First-principles data

compound; symmetry; system; expt.; theory; remark; result
Mn2CoSn; F-43m; -; -; r²SCAN; without LO-TO splitting; ω_max(Γ) 246 cm-1
monoclinic As2Se3; -; uniaxial strain ε = -1% along [001]; unstrained As2Se3 (P21/c): volume = 25.93 Å³/atom (diffraction); LDA; doubtful: it relaxed to a cell whose proportions differ from the given one's by over 8%; average volume per atom 23 A^3/atom
Nb3W; Pm-3n; -; -; HSE; -; average volume per atom 18 A^3/atom
Br6 Na2 P1 Tl1; No. 148; -; -; GGA-PBEsol; -; formation energy per atom -1.0 eV atom⁻¹
ordered Hf0.5Zr0.5STe; No. 164; -; -; rVV10; -; D(E) averaged from about 0.2 eV below to about 0.2 eV above EF 0.345 states/eV per atom
cesium strontium manganese iodide Cs2SrMnI6; No. 225; -; -; r²SCAN; doubtful; CBM effective mass 1.55 m₀
LaO2; C2/m; -; -; r²SCAN; -; total energy with respect to the Immm structure -79.51 meV/atom
Al2 C1 N1 O1 Y1; No. 166; -; -; r²SCAN; -; "D_calc 4.186 g/cm³; mean distance to the closest neighbouring atom 1.993 Å; lattice parameter along the a axis 3.354 Å; c-axis lattice parameter 45.17 Å; mean distance d_avg of the 6 nearest atoms from the Y site 2.380 Å"